First-principles data

orthorhombic Bi3 Rh1 Ti1 [Cmmm, no. 65]
functional: r2SCAN+rVV10
theoretical E_gap: 0.00 eV

cubic Bi1 Nb1 O4 [P213, no. 198]
functional: DD-r2SCANH with spin-orbit coupling
theoretical E_gap: 5.74 eV
expt.: Bi1 Nb1 O4 (Pnna): optical gap = 3.08 eV (at an unstated temperature, by diffuse reflectance, on a polycrystal)

monoclinic Ga1 Hf3 In1 Si1 Ta2 [P21/m, no. 11]
functional: HSE
theoretical E_gap: 0.00 eV

Ti3AlP4 [P2/m]
functional: r2SCAN+rVV10
theoretical E_gap: 0.00 eV

triclinic Cu2 O7 Sr2 Tc2 [P1, no. 1]
functional: r2SCAN+U
theoretical E_gap: 1.33 eV

La2PNSe4 [P21]
functional: r2SCAN+rVV10
theoretical E_gap: 0.66 eV

monoclinic B1 Ir1 Sc1 [C2/m, no. 12], spin-unpolarized
functional: r²SCAN
theoretical E_gap: 0.00 eV

SeO2 [Cmce]
functional: HSE
theoretical E_gap: 5.12 eV

orthorhombic Al2 La1 V1 [Cmcm, no. 63]
functional: r²SCAN
theoretical E_gap: 0.00 eV

tetragonal Nb1 O4 Y1 [I41/amd, no. 141]
functional: HSE
theoretical E_gap: 5.69 eV
expt.: Nb1 O4 Y1 (C2/c): band gap = 4.1 eV

monoclinic O5 P2 [C2/m, no. 12]
functional: r2SCAN+rVV10
theoretical E_gap: 5.96 eV
expt.: O5 P2 (amorphous): optical gap = 8.6 eV (UV absorption edge)

tetragonal Ag1 F6 Fe1 Rb1 [I-4m2, no. 119]
functional: HSE
theoretical E_gap: 2.65 eV